DFT results

crystal & space group & case & theory & remark & ω_max(Γ) [cm⁻¹] & experimental value \\
\hline
defect chalcopyrite zinc aluminum selenide & - & - & PET-OMAD-S (machine-learned potential) & without LO-TO splitting & 374 & - \\
MoTiN2 & P-6m2, hexagonal & - & MACE-MPA-0 (machine-learned potential) & without LO-TO splitting & 470 & - \\
In2GaAlSb4 & P-42m, tetragonal & - & PET-OMAD-S (machine-learned potential) & without LO-TO splitting & 294 & - \\
Ga2ScInN4 & R-3m, rhombohedral & - & DFT (PBEsol) & without LO-TO splitting & 629 & - \\
B2 cobalt monoaluminide & - & - & PET-OMAD-S (machine-learned potential) & without LO-TO splitting & 336 & - \\
HfNbCN & P3m1 & - & DFT (PBEsol) & without LO-TO splitting & 723 & - \\
B3 zinc monoxide & - & under 1.5 GPa pressure & DFT (PBEsol) & without LO-TO splitting & 394 & ZnO (P63mc): highest zone-centre phonon 552 cm⁻¹ (the silent B1 mode, at 10 K, by inelastic neutron scattering, on a single crystal) \\
RuMo & R-3m, rhombohedral & - & DFT (r2SCAN) & without LO-TO splitting & 156 & - \\
CsCl-type LiAg & Pm-3m, cubic & ε_biax = +2% in the (110) plane, all other strains zero & DFT (PBEsol) & without LO-TO splitting & 331 & - \\
epsilon-titanium(II) hydride & - & shear strain of +2.25% between the [001] and [110] directions & PET-OMAD-S (machine-learned potential) & without LO-TO splitting & 1341 & - \\
TiNbN2 & P-3m1, trigonal & - & PET-MAD-S 1.6 (machine-learned potential) & without LO-TO splitting & 695 & - \\
Ta2Nb3 & R-3m, rhombohedral & - & PET-OMat-S (machine-learned potential) & without LO-TO splitting & 185 & - \\
KBrF4 & I4/mcm & - & DFT (PBEsol) & without LO-TO splitting & 511 & highest zone-centre phonon 530 cm⁻¹ (Raman spectroscopy) \\
delafossite CuAlO2 & R-3m & - & PET-OMAD-S (machine-learned potential) & without LO-TO splitting & 747 & highest zone-centre phonon 767 cm⁻¹ (delafossite, powder, Raman spectroscopy) \\
KCdSb & P4/nmm, tetragonal & - & DFT (PBEsol) & without LO-TO splitting & 145 & - \\
Rb2PtC2 & P-3m1, trigonal & +1.5% isotropic strain within the (0001) plane & DFT (PBEsol) & without LO-TO splitting & 1785 & unstrained Rb2PtC2 (P-3m1): highest zone-centre phonon 1833 cm⁻¹ (powder, Raman) \\
LiRhO2 & R-3m, rhombohedral & at the lattice parameters of LiCoO2 & DFT (PBEsol) & without LO-TO splitting & 616 & - \\
hexagonal palladium monotelluride & - & under 1 GPa pressure & DFT (PBEsol) & without LO-TO splitting & 189 & - \\
rock-salt HfB & Fm-3m & - & DFT (PBE) & without LO-TO splitting & 454 & - \\
hexagonal InGaO3 & P63/mmc & +1.6% uniaxial strain along [0001], other dimensions held & PET-OMat-S (machine-learned potential) & without LO-TO splitting & 600 & - \\
layered lithium cobalt dioxide & - & under 10 GPa pressure & DFT (PBEsol) & without LO-TO splitting & 617 & LiCoO2 (rhombohedral layered, R-3m) at ambient pressure: highest zone-centre phonon 595 cm⁻¹ (Raman spectroscopy) \\
sphalerite-type cadmium(II) telluride & - & +1% isotropic strain within the (001) plane & DFT-LDA & without LO-TO splitting & 148 & unstrained CdTe (F-43m): highest zone-centre phonon 141 cm⁻¹ (Raman scattering) \\
GaAl2N3 & P3m1 & - & DFT (PBEsol) & without LO-TO splitting & 773 & - \\
beta-strontium dibromide & - & - & DFT (PBEsol) & without LO-TO splitting & 113 & - \\